titanium palladium silicide (Ti₃Pd₄Si₄) [Immm] was studied in DFT-r2SCAN, where its electronic DOS in a window of about ±0.4 eV centered on the Fermi energy equals 0.524 states/eV per atom.
Within SevenNet-0 (machine-learned potential), LaSn2NbO6 [R-3] is found to have an elastic stiffness c11 of 93.68 GPa, an elastic stiffness c12 of 98.91 GPa, an elastic stiffness c13 of 34.88 GPa, an elastic stiffness c33 of 89.66 GPa and an elastic stiffness c44 of 38.29 GPa.
Within MACE-MPA-0 (machine-learned potential), intermetallic VWZn [P3m1] is found to have an elastic stiffness c44 of 49.61 GPa, a Poisson's ratio from the Hill-averaged bulk and shear moduli of 0.341, a v_L (polycrystal) of 4.856 km s⁻¹, a transverse sound velocity v_t of the polycrystalline aggregate of 2.383 km s⁻¹ and a θ_D^el of 326.2 K.
intermetallic PdSn [Pnma] was studied in vdW-DF2, where its electronic DOS in a window of about ±0.2 eV centered on the Fermi energy equals 0.257 states/eV per atom.
Experimentally, unstrained Co2MnGa (Fm-3m) has a saturation moment per atom of 1.035 μB (5 K, magnetometry). L21 Co₂MnGa (uniaxial ε_[110] = -2.4%, ε_⊥ = 0) was studied in DFT-r2SCAN, where its net magnetic moment μ equals 1.1 μB/atom.
Within MACE-MPA-0 (machine-learned potential), lithium lanthanum tantalum oxide (LiLa₂TaO₆) [P2₁/c] is found to have a bulk modulus K of 97 GPa.
Within HSE12, gold tin bismuth antimonide (Au₆Sn₂Bi₃Sb) [Amm2] (uniaxial ε_[001] = +1.6%, ε_⊥ = 0) is found to have an electronic DOS in a window of about ±0.4 eV centered on the Fermi energy of 0.344 states/eV per atom.
Experimentally, unstrained MoN (P63mc) has a volume of 10.01 Å³/atom (diffraction). molybdenum mononitride (MoN) [Pnma] (-2.4% uniaxial deformation along [001]) was studied in DFT-PBEsol, where its mean atomic volume equals 10 Å³/atom.
Within EAM (force field), Cu7Pd2 [P-31m] is found to have a mean atomic volume of 13 Å³/atom.
Within vdW-DF, methane (CH₄) [I-43m] (at 0.5 gigapascals) is found to have a computed energy band gap of 7.9 eV.
Within PBEsol+DMFT, D0a TaNi₃ (+2% uniaxial deformation along [100]) is found to have a maximum dynamically screened moment of a d shell in the paramagnetic state of 0.070 μB, a largest instantaneous d-electron local moment of 1.036 μB and a quasiparticle mass enhancement of 1.273.
cesium silver rhodium chloride (Cs₂AgRhCl₆) [Fm-3m] was studied in DFT-r2SCAN, where its energy at which optical absorption first reaches 10 per micrometre equals 2.246 eV, its reflectivity R(λ = 589 nm) equals 26.28 %, its n at 589 nm equals 3.101, its absorption index k at 589 nm equals 0.079, its n at 193 nm equals 1.516 and its absorption index k at 193 nm equals 0.122.